Formula, Symmetry, Theory, Cell volume per atom [Å³ per atom], measured
Cu₂BiAsS₄, Pmn2₁, r²SCAN+D4, 20, -
LaBO₃, R3m, r²SCAN+rVV10, 12, "LaBO3 (Pnma): volume = 12.39 Å³/atom (296 K, diffraction)"
In₂P₃N₇, C2/c, DFT (r2SCAN), 11, -
Al₁₈Mo₂Mg₃, Fd3̄m, DFT (r2SCAN), 17, -
IrBa₃Te₅, P6₃/mcm, DFT (r2SCAN), 34, -
CuS, R3̄m, DFT (r2SCAN), 17, CuS (P63/mmc): volume = 16.97 Å³/atom (diffraction)
Au₂Y₂TbAs₄, C2/m, DFT (r2SCAN), 23, -
AlSc₇O₁₂, R3̄, hybrid DFT (HSE06), 11, -
BiSb₃Te₆, R3m, r²SCAN+D4, 34, -
RuV₂, I4/mmm, DFT (r2SCAN), 13, -
Ag2AlBO4, I-4, HSEsol, 11, -
Ga₂Ca₃P₄, C2/c, DFT (r2SCAN), 22, -
SrYPd2, Pmmn, DFT (r2SCAN), 25, -
Sc₂SiO₅, Pnnm, DFT (r2SCAN), 14, -
V₃Ca₃Sr₂O₁₃, P3̄, r²SCAN+U, 14, -
WTeO6, R-3, DFT (r2SCAN), 12, -
Ru₃V, P3̄m1, DFT (r2SCAN), 14, -
Ba₈GeMo₇O₃₂, P2, r²SCAN+U, 17, -
HfY₈N₈F₂, R3m, r²SCAN+rVV10, 14, -
CuGeO₃, P4₂/nmc, r²SCAN+U+rVV10, 11, CuGeO3 (Pmma): volume = 11.98 Å³/atom (diffraction)
GaAl4N5, Cmc21, DFT (r2SCAN), 11, -
Zn4PS2Cl, I-42m, DFT (r2SCAN), 21, -
Pd₂₁Ni₄Zr₇, P6₃/mmc, DFT (r2SCAN), 15, -
Ca2Ni17, R-3m, DFT (r2SCAN), 12, -
cubic GeSe, -, DFT-PBEsol, 22, GeSe (Pnma): volume = 22.57 Å³/atom (diffraction)
LaLiTe₂, R3̄m, r²SCAN+rVV10, 31, -
Nb₁₀C₇, C2/m, DFT (r2SCAN), 13, -
β-As₂Te₃, R3̄m, r²SCAN+D4, 29, As2Te3 (C2/m): volume = 28.45 Å³/atom (diffraction)
Sr12Bi11Cu12CmS36, Pm, DFT (r2SCAN), 23, -
diaspore (AlO(OH)), Pnma, r²SCAN+rVV10, 7, volume = 7.37 Å³/atom (diffraction)
SnLa₂S₅, Pbam, r²SCAN+rVV10, 22, -
CrFeO₃, R3c, r²SCAN+U, 10, -